DFT results

With PBEsol, we obtain for calcium difluoride (CaF₂) in Pnma a volume of 12.2 Å³/atom. Experiment gives CaF2 (Fm-3m) a volume of 13.58 Å³/atom (diffraction).
With PBE, we obtain for Ni₂MnHg in Fm3̄m (remark: without LO-TO splitting) a highest zone-center phonon frequency of 211 cm-1.
Calculations on a sheet of SnPtS3Se (+3% uniaxial strain along a shortest lattice vector) with PBE (remark: doubtful) yield an ionization energy of 6.29 eV.
With LDA, we obtain for Pb₂ZrHfO₆ in P4mm a theoretical smallest direct gap of 2.346 eV.
With PBEsol, we obtain for HfSi₃O₈ in Immm (on the lattice of GeSi3O8) a mean distance to the nearest neighbour of 1.760 Å and a mean distance from the Hf site to its 6 nearest neighbours of 1.954 Å.
Calculations on ZrTaC₂ in R3̄m with SevenNet-0 (machine-learned potential) yield a volume of 12.1 Å³/atom.
With MACE-MPA-0 (machine-learned potential), we obtain for Fe₃PtNi₈ in Pmmm (+1.5% biaxial strain in the (001) plane) a volume of 11.8 Å³/atom.
Calculations on ordered AlAs₀.₅Sb₀.₅ in R3m with PBE yield a lattice constant a of 4.231 Å, a lattice constant c of 20.77 Å, a density of 3.878 g/cm³ and a mean distance to the nearest neighbour of 2.542 Å.
With MACE-MPA-0 (machine-learned potential), we obtain for CdZnSn₂O₆ in R3 (R3 order with 54% unlike pairs) a bulk modulus of 119 GPa.
With optB88-vdW, we obtain for CuBiTeCl₂ in Cmcm a volume of 26.7 Å³/atom.
Calculations on NbSi₄C₅ in I4̄m2 with GFN1-xTB (tight binding) (remark: without LO-TO splitting) yield a highest zone-center phonon frequency of 755 cm-1.
With PBEsol, we obtain for TlO4I in F-43m (remark: doubtful: it includes the strain energy of another functional's geometry) a formation energy of -0.15 eV/atom.
Calculations on HgP2 in P43212 with PET-OMat-S (machine-learned potential) yield a lowest optical phonon at the zone centre (negative if imaginary) of 29.11 cm⁻¹.
Calculations on Co2NiPtGe2Si2 in P4mm with PBEsol yield a largest spin moment on one atom of 0.097 μB and an energy relative to the Pmm2 order of 0.211 meV/atom.
Calculations on Ta₃Ag in P2/m with PBEsol yield a density of states within about 0.2 eV of the Fermi level of 0.880 states/eV per atom and a mean Fermi velocity of 3.695 10⁵ m/s.
With PBE, we obtain for elemental selenium (Se) in C2/m (at 4.5 GPa) a volume of 21.5 Å³/atom. Experimentally, Se (P21/c) at ambient pressure has a volume of 30.28 Å³/atom (diffraction).
Calculations on zinc-blende ZnSe (-2% uniaxial strain along [111]) with B3PW91 yield a theoretical band gap of 2.47 eV. When unstrained ZnSe (cubic, F-43m) is measured, the band gap is 2.6 eV.
Calculations on Sn2Si3Ge5 in I-4m2 with SevenNet-l3i5 (machine-learned potential) yield a formation energy of 0.04 eV/atom.
Calculations on IrMoO₄ in Cmmm with LDA (remark: not the ground state) yield a theoretical band gap of 0.00 eV.
With r2SCAN, we obtain for ordered Zn₀.₅Cd₀.₅Te in P4̄m2 (at 4.5 GPa) a lattice constant a of 4.332 Å, a lattice constant c of 6.234 Å, a density of 6.146 g/cm³, a mean distance to the nearest neighbour of 2.632 Å, a shortest distance from Cd to its first shell of neighbours of 2.747 Å and a longest distance from Cd to its first shell of neighbours of 2.747 Å.
With r2SCAN, we obtain for CsCl-type ruthenium monoaluminide (at 2 GPa) a volume of 13.2 Å³/atom. In the lab, RuAl (Pm-3m) at ambient pressure shows a volume of 13.39 Å³/atom (diffraction).
With SevenNet-0 (machine-learned potential), we obtain for Hf2TiGeO8 in Cm (+0.5% biaxial strain in the (001) plane) an energy relative to the unstrained cell of 0.565 meV/atom and a mean in-plane stress, positive in tension of 1.342 GPa.
With PBE, we obtain for SnWO₅ in Pmn2₁ (-2.4% uniaxial strain along [001]) a mean electron effective mass of 0.69 m_e.
With PBEsol, we obtain for NiAs-type ferrous telluride (+0.5% uniaxial strain along [0001]) a mean transverse strain of -0.169 %.
Calculations on elemental iron (Fe) in Fm3̄m with PBE (remark: doubtful) yield a density of states within about 0.2 eV of the Fermi level of 1.609 states/eV per atom, a mean Fermi velocity of 3.773 10⁵ m/s, a shear modulus (Hill average) of 175.2 GPa, a Young's modulus (Hill average) of 435.9 GPa, an elastic constant C11 of 424.1 GPa and an elastic constant C12 of 213.5 GPa. Measurements on Fe (Im-3m) find a shear modulus of 81.6 GPa (293 K). Measurements on Fe (α, bcc, Im-3m) find a Young's modulus of 207 GPa (298 K).
Calculations on C54 titanium disilicide in Fddd (+1.5% biaxial strain in the (001) plane) with PBE yield a longest distance from Ti to its first shell of neighbours of 2.821 Å and a strain normal to the (001) plane of -0.474 %.
With MACE-MPA-0 (machine-learned potential), we obtain for Ge₇Se₆Te in C2/m a formation energy of -0.20 eV/atom.
With PBEsol, we obtain for ordered CdSe₀.₂₅Te₀.₇₅ in P3m1 (+2% biaxial strain in the (0001) plane) a hole mass (harmonic mean over directions) of 0.141 m_e, an energy relative to the unstrained cell of 5.407 meV/atom and a mean in-plane stress, positive in tension of 1.407 GPa.
Calculations on Ru₃Co₂Ga₅ in R3̄m (-1.5% biaxial strain in the (0001) plane) with PBE yield an energy relative to the unstrained cell of 6.758 meV/atom and a mean in-plane stress, positive in tension of -5.147 GPa.
Calculations on PbHf₂SiO₈ in P3m1 with PBEsol yield a density of 3.698 g/cm³, a mean distance to the nearest neighbour of 1.806 Å, a lattice constant a of 6.072 Å, a lattice constant c of 10.13 Å and a mean distance from the Hf site to its 4 nearest neighbours of 1.923 Å.
With r2SCAN, we obtain for cubic perovskite caesium magnesium fluoride a bulk modulus of 74 GPa.
With PBEsol, we obtain for ordered Pt₂Ge₁.₅Si₁.₅ in P6̄m2 a density of states within about 0.2 eV of the Fermi level of 0.356 states/eV per atom.